Simulation summary

formula	space group	case	method	remark	formation enthalpy [eV/atom]	experiment
CoRhMo<sub>2</sub>	Pmmm, #47	-	PET-OMat-S (machine-learned potential)	-	-0.06	-
Zn2SnSiAsP3	P1	-	DFT-PBEsol	-	-0.22	-
Al<sub>5</sub>Sb<sub>2</sub>As<sub>3</sub>	Cm, #8	-	DFT-HSE06	doubtful: it includes the strain energy of another functional's geometry	-0.47	-
AuAsS	Cm, #8	-	HSE06+D3(BJ)	doubtful	0.11	-
CdSrBaTeO<sub>6</sub>	Cm, #8	-	DFT-r2SCAN	-	-2.16	-
Pb2Sb2O7	Imma	-	DFT-HSE06	-	-1.32	-
ZnPdLaCa	F-43m, #216	-	MACE-MPA-0 (machine-learned potential)	-	-0.51	-
ZnPtSrBa	R3m, #160	-	vdW-DF3-opt1	-	-0.59	-
CrYF<sub>6</sub>	R-3, #148	-	DFT-PBEsol	-	-3.36	-
CoAuP	F-43m, #216	-	MACE-MPA-0 (machine-learned potential)	-	0.12	-
Sn3Si4Ge2C3	Cm	-	DFT-PBEsol	-	0.43	-
CuNi<sub>7</sub>	Fm-3m, #225	-	DFT-HSE06	-	-0.01	-
ScAlO3	R3c	-	DFT (LDA)	-	-3.67	-
Cd<sub>3</sub>ZnSTe<sub>3</sub>	Cm, #8	-	DFT-r2SCAN	-	-0.62	-
SnHf<sub>2</sub>S<sub>4</sub>Se<sub>2</sub>	Cm, #8	-	DFT (LDA)	doubtful: it includes the strain energy of another functional's geometry	-1.16	-
GdInO3	R-3c	-	DFT-HSE06	-	-2.46	-
In<sub>2</sub>Zn<sub>2</sub>RhPdTi<sub>2</sub>	P-4m2, #115	-	DFT-PBEsol	-	-0.39	-
germanium disulfide	P4<sub>1</sub>2<sub>1</sub>2, #92	-	DFT-PBEsol	-	-0.29	GeS2 (P21/c): formation enthalpy = -125 kJ/mol (at 298 K, by fluorine bomb calorimetry)
Mo<sub>4</sub>Ti<sub>3</sub>	R-3m, #166	-	DFT-HSE06	doubtful: it includes the strain energy of another functional's geometry	-0.07	-
LiMoTa<sub>2</sub>	P4/mmm, #123	-	optB88-vdW	-	0.21	-
CuTi<sub>2</sub>B<sub>2</sub>	Cmmm, #65	-	r2SCAN+SOC	-	-0.71	-
Co<sub>8</sub>Pd	I4/mmm, #139	-	DFT-PBEsol	-	0.05	-
AlTiB<sub>4</sub>	P6/mmm, #191	superlattice, 2/2 stacking	DFT (LDA)	-	-0.57	-
Ir<sub>5</sub>ZrP	P4/mmm, #123	-	DFT-HSE06	-	-0.77	-
SnIn<sub>2</sub>Ag	P4mm, #99	-	DFT-PBEsol	-	0.00	-
Cd<sub>2</sub>AsAt	I-42d, #122	-	PET-MAD-S 1.6+D3(BJ) (machine-learned potential)	-	-0.36	-
Mg<sub>5</sub>STe<sub>4</sub>	R3m, #160	-	PET-OMat-S (machine-learned potential)	-	-0.95	-
AgTi<sub>6</sub>Ge	P-6m2, #187	-	PET-OMat-S (machine-learned potential)	-	-0.17	-
CuCa<sub>2</sub>O<sub>2</sub>I	R-3m, #166	-	TPSS	doubtful: it includes the strain energy of another functional's geometry	-2.01	-
Mg<sub>2</sub>Ge<sub>2</sub>PSb<sub>3</sub>	C2, #5	-	optB86b-vdW	-	-0.11	-
Mo<sub>3</sub>HfS<sub>6</sub>Te<sub>2</sub>	P3m1, #156	-	rVV10	-	-0.84	-
TiMo3	P4/mmm	-	DFT-r2SCAN	-	-0.10	-